With DFT (r2SCAN), we obtain for cubic BiCoTh (F-43m) a calculated density of 11.56 g/cm³, an E_compound − E_competing phases of 61 meV per atom and a cohesion energy of 4.76 eV/atom.
With r²SCAN+rVV10, we obtain for half-Heusler IrHfSb a m*_DOS,e of 0.26 m₀, a lightest principal electron mass of 0.29 m₀, an electron effective mass in the heaviest direction of 0.29 m₀, an interband spacing to the next-higher band at the electron band edge of 1.77 eV, a m*_DOS,h of 2.01 m₀ and a smallest principal effective mass of holes of 0.51 m₀.
Calculations on tetragonal Mg3BN3 (P4/mmm) with r²SCAN+rVV10 yield a formation energy per atom of -1.03 eV/atom.
With r²SCAN, for the best-conducting or the mean polarisation, we obtain for MoReO6 (P4/mmm) a lowest plasmon energy (best-conducting or mean polarization) of 1.72 eV.
Calculations on tetragonal CuSrP (P4/nmm) with DFT (r2SCAN) yield a calculated density of 4.97 g/cm³, an E_compound − E_competing phases of 169 meV per atom, a cohesion energy of 3.81 eV/atom and a DOS at E_F of 0.04 per eV per atom.
Calculations on monoclinic CuNaO2 (C2/m) with DFT (r2SCAN) (remark: without LO-TO splitting) yield a highest-frequency Γ mode without LO–TO splitting of 663 cm^-1.
With r²SCAN+rVV10, we obtain for rhombohedral Pb3As2 (R-3m) a calculated density of 8.94 g/cm³, an E_compound − E_competing phases of -20 meV per atom, a cohesion energy of 3.19 eV/atom and a DOS at E_F of 0.17 per eV per atom.
Calculations on cubic SnAgLi2 (F-43m) with anisotropic Eliashberg theory in PBEsol yield a T_c (aniso. Eliashberg) of 0.0 K.
Calculations on RhSCl (F-43m) (temperature: 300) with DFT (r2SCAN) yield a LTC in the direction of easiest heat flow at room temperature from the phonon Boltzmann equation at the r2SCAN level of 11.36 W/(m·K), a smallest eigenvalue of the κ_L tensor at room temperature (r2SCAN-BTE) of 11.36 W/(m·K), a κ_ph anisotropy ratio (max/min, 300 K, r2SCAN-BTE) of 1.00, an isotropic average of the lattice thermal conductivity tensor at room temperature without isotopic disorder (phonon Boltzmann equation, r2SCAN meta-GGA) of 11.45 W/(m·K), a mean fractional phonon linewidth at room temperature from r²SCAN Boltzmann transport calculations of 0.7 % and a r2SCAN BTE coherent share of κ_lat at room temperature of 2 %.
With r²SCAN+rVV10, we obtain for rhombohedral IrK2Se6 (R-3) a magnetic moment of 0.00 μB per atom.
Calculations on orthorhombic AuY2 (Pnma) with DFT-PBEsol yield a mean linear thermal expansion coefficient at room temperature (full QHA, PBEsol) of 10.7 ppm/K and a degree of compensation of positive thermal expansion by NTE modes at room temperature, calculated with PBEsol of 0.0 %.
With r²SCAN+rVV10, we obtain for Pa5SnSb3 (P63/mcm) a magnetic moment of 0.00 μB per atom.
With hybrid DFT (HSE06), we obtain for BaLaInTe3 (C2/m) a computed E_g^dir of 1.31 eV and a calculated density of 5.47 g/cm³.
With DFT (r2SCAN), we obtain for Lu2Zr3O9 (P1) a formation energy per atom of -3.77 eV/atom.
With DFT (r2SCAN), we obtain for cubic Pd3ScH4 (Pm-3m) a formation energy per atom of -0.32 eV/atom.
Calculations on K2TeOF4 (C2/c) with DFT (r2SCAN) yield a cell volume per atom of 17.7 Å3/atom. As measured, K2TeOF4 (Cmcm) has a volume of 17.95 Å³/atom (diffraction).